DFT results

compound & space group & case & lab value & functional & remark & result \\
\hline
YCu$_{3}$P$_{2}$(001) & C2/m & 19.0 Å thick film & - & DFT (PBEsol) & - & mean density of states in a window of roughly ±0.2 eV centred on E$_{F}$ 0.269 states/eV per atom \\
MgS & F-43m & - & MgS (Fm-3m): volume 17.61 Å³/atom (diffraction) & PBEsol+D3(BJ) & - & cell volume per atom 22.5 Å3/atom \\
LiAlSi$_{2}$O$_{6}$ & C222 & neutral aluminum interstitial (Al$_{\mathrm{i}}$), pure-element reservoirs, 40-atom supercell & - & r2SCAN+D3(BJ)-ATM & - & energy of formation 4.07 eV \\
Au$_{2}$ZnAt$_{4}$ & P$\bar{4}$2m & mercury substitutional on zinc (Hg$_{\mathrm{Zn}}$), 1 in every 4 substituted & - & DFT (r2SCAN) & - & a 6.596 Å; c-axis length 6.203 Å; average distance from the dopant site to its 4 nearest neighbors 2.939 Å; change in average atomic volume 1.176 % \\
CsRbPdSe$_{2}$ & Imm2 & neutral rubidium vacancy (V$_{\mathrm{Rb}}$), pure-element reservoirs, 35-atom supercell & - & r2SCAN+D3(BJ) & - & energy of formation 2.68 eV \\
Hf$_{3}$Co$_{2}$Zn$_{3}$ & P31m & iron substitutional on cobalt (Fe$_{\mathrm{Co}}$), 1 in every 6 substituted & - & DFT (r2SCAN) & - & mean density of states in a window of roughly ±0.4 eV centred on E$_{F}$ 0.653 states/eV per atom \\
RbCsAu4As2 & F222 & - & - & DFT (r2SCAN) & doubtful & optical constant n at 589 nm 2.867 \\
MgCdS2 & P3m1 & - & - & hybrid DFT (HSE06) & - & calculated width of the largest electronic gap close to E$_{F}$ 2.917 eV; calculated HOMO-LUMO gap 2.917 eV \\
In$_{8}$Te$_{4}$Se$_{3}$S & P3m1 & - & - & HSE06+D3(BJ) & - & calculated width of the largest electronic gap close to E$_{F}$ 0.437 eV; calculated HOMO-LUMO gap 0.437 eV \\
orthorhombic YbF$_{3}$(010) & - & 10.1 Å thick film & - & DFT (PBEsol) & doubtful & calculated E$_{g}$ 0.00 eV \\
La$_{2}$AgAu & Pmn2$_{1}$ & - & - & DFT (PBEsol) & - & cell volume per atom 26.8 Å3/atom \\
MgBeGe2P3Sb & P1 & - & - & DFT-LDA & doubtful: it includes the strain energy of another functional's geometry & formation energy from the elements -0.14 eV/atom \\